{"compound": "SnSi2Ge3", "space_group": "No. 1", "system": "In substitutional on Sn (site 2 of 2), 1 in 4", "method": "MACE-MPA-0 (machine-learned potential)", "ΔE_sub [eV]": 0.3}
{"compound": "Zr2O2STe", "space_group": "P21", "system": "(100) surface, 11.6 Å film", "method": "PBE", "electron affinity (EA) [eV]": 4.2}
{"compound": "Si4GeC3", "space_group": "P-43m", "system": "neutral Si-on-C antisite, 32-atom cell", "method": "r²SCAN", "remark": "doubtful", "DOS near E_F (about ±0.4 eV) [states/eV per atom]": 0.084}
{"compound": "SnSi3O8", "space_group": "No. 5", "method": "PBEsol", "mean atomic volume [Å3/atom]": 16}
{"compound": "NbTa2O6", "space_group": "No. 164", "system": "(10-10) surface, 6.3 Å film", "method": "PBE", "DOS near E_F (about ±0.2 eV) [states/eV per atom]": 0.417}
{"compound": "Sn3Ge3N8", "space_group": "No. 174", "system": "neutral Ge-on-Sn antisite, 28-atom cell, from the pure elements", "method": "PBEsol", "remark": "doubtful: it includes the strain energy of another functional's geometry", "ΔE_f [eV]": -0.9}
{"compound": "cubic Cs3AlF6", "space_group": "Fm-3m", "observed": "a = 9.323 Å (diffraction)", "method": "r²SCAN", "lattice parameter a [Å]": 9.265, "ρ_calc [g/cm³]": 4.508, "mean nearest-neighbour distance [Å]": 2.217, "shortest nearest-neighbor distance [Å]": 1.819}
{"compound": "LaFeSi", "space_group": "No. 129", "system": "(100) surface, 6.1 Å film", "method": "r²SCAN", "remark": "doubtful", "surface energy γ [J/m²]": 1.4}
{"compound": "chalcopyrite AgGaSe2", "system": "(110) surface, 8.4 Å film", "method": "PBEsol", "ionization potential (IP) [eV]": 5.7}
{"compound": "GaAlAs2", "space_group": "No. 156", "system": "neutral As vacancy (next to 1 Al and 3 Ga), under +2.4% of biaxial strain in the (0001) plane, 32-atom cell, from the pure elements", "method": "PBEsol+D3", "remark": "doubtful: it includes the strain energy of another functional's geometry", "ΔE_f [eV]": 3.5}
{"compound": "BeGeAs2", "space_group": "No. 156", "method": "PET-MAD-S 1.6 (machine-learned potential)", "elastic stiffness coefficient c44 [GPa]": 37.38, "polycrystalline Poisson's ratio ν (Hill average)": 0.217, "v_L (polycrystal) [km s⁻¹]": 5.215, "polycrystalline transverse sound velocity [km s⁻¹]": 3.135, "θ_D^el [K]": 380.0}
{"compound": "ScCrFeCoO6", "space_group": "No. 146", "method": "PBEsol", "mean atomic volume [Å3/atom]": 10}
{"compound": "SnGe4SeTe4", "space_group": "Cm", "system": "neutral Sn-on-Ge antisite (site 2 of 4), 30-atom cell", "method": "rVV10", "calculated width of the largest electronic gap close to E_F [eV]": 0.658, "calculated HOMO-LUMO gap [eV]": 0.658}
{"compound": "BaSrCuO2Br", "space_group": "No. 160", "method": "PBEsol+D3(BJ)", "calculated smallest direct gap [eV]": 2.400}
{"compound": "PtPI", "space_group": "No. 156", "system": "2D form, 1 layer", "method": "PW91", "remark": "doubtful", "electron affinity (EA) [eV]": 3.9}
{"compound": "beta-InSe", "space_group": "P63/mmc", "system": "neutral Se vacancy, under -4.5% of biaxial strain in the (0001) plane, 32-atom cell, In-rich", "method": "SevenNet-l3i5+D3(BJ) (machine-learned potential)", "ΔE_f [eV]": 0.8}
{"compound": "TaNbAsP", "space_group": "No. 44", "system": "(010) surface, 6.8 Å film", "method": "r²SCAN", "DOS near E_F (about ±0.2 eV) [states/eV per atom]": 0.564}
{"compound": "YAlO3", "space_group": "No. 167", "system": "N substitutional on O, 16.7% N", "method": "r²SCAN", "lattice parameter a [Å]": 5.299, "c [Å]": 12.59, "average nearest-neighbor distance at the 2-coordinate dopant site [Å]": 1.926, "per-atom volume change ΔV/V_0 [%]": 1.875}
{"compound": "Na9Sb2P", "space_group": "Immm", "method": "PBEsol", "average electron effective mass [m_0]": 0.06}
{"compound": "WGeSi", "space_group": "I4mm", "system": "(110) surface, 18.4 Å film", "method": "SevenNet-0 (machine-learned potential)", "surface energy γ [J/m²]": 0.9}
{"compound": "MgZn2O3", "space_group": "P3m1", "system": "(11-20) surface, 6.4 Å film", "observed": "MgZn2O3 (alloy, P63mc): band gap = 3.99 eV (film, optical transmission)", "method": "PBE", "calculated smallest direct gap [eV]": 1.885}
{"compound": "Mg3HgO4", "space_group": "No. 65", "system": "neutral O vacancy (next to 2 Hg and 4 Mg), 32-atom cell, from the pure elements", "method": "SevenNet-0 (machine-learned potential)", "ΔE_f [eV]": 2.5}
{"compound": "epsilon-CoSi", "system": "(001) surface, 6.6 Å film", "method": "WC", "remark": "doubtful: it includes the strain energy of another functional's geometry", "surface energy γ [J/m²]": 2.3}
{"compound": "VCoNiSi3", "space_group": "No. 160", "system": "neutral vanadium vacancy (4-fold site), 36-atom cell", "method": "LDA", "DOS near E_F (about ±0.4 eV) [states/eV per atom]": 0.349}